Simulation summary

With r2SCAN+rVV10, we obtain for Rb2In6WMo23Se10S14 (Pm) a cell volume per atom of 21 Å3/atom. Calculations on CsRuIr2As3 (#22) with r2SCAN yield a formation energy per atom of -0.5 eV per atom. With r2SCANh, we obtain for Ca23PdSn4O32 (Cmmm) a cell volume per atom of 14 Å3/atom. With r2SCAN, we obtain for CeBiHf6Si8O32 (#82) a modulus of rigidity of 104 GPa and a modulus of elasticity in tension of 272 GPa. With r2SCAN+U, we obtain for LiMn2(PO4)2·2H2O (#1) a calculated minimum vertical gap between the valence and conduction bands of 0.98 eV. Calculations on BeCrV2B2O12 (#5) with r2SCAN+rVV10 yield a mass density of 2.60 g/cm³, an E_compound − E_competing phases of 54 meV per atom and a cohesive energy per atom of 5.91 eV per atom. With r2SCAN, we obtain for the Hf12O23(10-1) surface (#1) (remark: may be polar) a surface energy of 1.5 J m-2. With r2SCAN, we obtain for the farringtonite Mg3(PO4)2(100) surface a surface energy of 1.0 J m-2. With derived from a search for surface states (r2SCAN+rVV10), we obtain for ordered Mg0.5Zn0.5BeSe1.5S0.5 (#6) (remark: may differ on a face or cut of like energy) a bulk bandgap retention at the surface with a semilocal functional of 89 %. With r2SCAN+U, we obtain for FeAsO3 (#12) (element: Li) a mean lithium binding energy at interstitial sites of 2.84 eV, an average open-circuit voltage (OCV) for Li insertion of 2.84 V, a ΔV/V0 on Li insertion of -14.7 %, a moles of Li atoms taken up per mole of host formula units of 1 and an energy above competing phases after full Li insertion of 45 meV per atom. Calculations on the SmZr2N3(01-12) surface (#164) (slab: large) with RPBE yield an adsorption energy of OH calculated with the RPBE functional of -1.57 eV. With r2SCAN, we obtain for D0c Pt3Al an incompressibility of 240 GPa. With derived from the study of a defect (r2SCAN, against HSE06's band edges), and from the study of self-trapping (r2SCAN, with the carrier's self-interaction removed), we obtain for Ga2Ge2O7 (P21/c) an energy change on substituting a proton for a hole of -1.71 eV. With r2SCAN+U, we obtain for Sc4V3SiO16 (#21) a modulus of rigidity of 49 GPa and a modulus of elasticity in tension of 134 GPa. Calculations on Ni2MoO6 (#162) with r2SCAN+U yield a cell volume per atom of 10 Å3/atom. With PBEsol, we obtain for β-WB a cell volume per atom of 10 Å3/atom. In the lab, WB (I41/amd) shows a volume of 10.27 Å³/atom (diffraction).